Formula, Symmetry, Functional, V/N [Å³/atom], experiment
NbRhRuZn, F-43m, r²SCAN, 14.5, -
Bi2HfNiO6, P2_1/c, r²SCAN+U, 12.8, -
LaRh4Sr, F-43m, r²SCAN, 18.8, -
Cr3CuNi12, P4/mmm, r²SCAN, 10.9, -
Cu6Pd5Pt, Cmmm, r²SCAN, 13.2, -
Re4Si7, Cm, r²SCAN, 13.7, -
AgLa2P4Pd3, P-4m2, r²SCAN, 18.5, -
BiC2Hf4P, P-6m2, r²SCAN, 16.6, -
Mg3Rh2Sr4, C2/m, r²SCAN, 30.5, -
CCoFeGe2La2, Cm, r²SCAN, 18.8, -
C3H7N3O3S, P2_1/c, r²SCAN+rVV10, 9.4, "volume = 10.02 Å³/atom (153 K, diffraction)"
Cs3Tl3PbBr8, R-3m, r²SCAN+rVV10, 43.0, -
Mn2O7Rh2, Fd-3m, r²SCAN+U, 10.6, -
Pd3ScY2, P-3m1, r²SCAN, 20.3, -
FeLi4O6Ta, C2, r²SCAN+U, 9.2, -
Ag3CoSc4, P4/mmm, r²SCAN, 18.9, -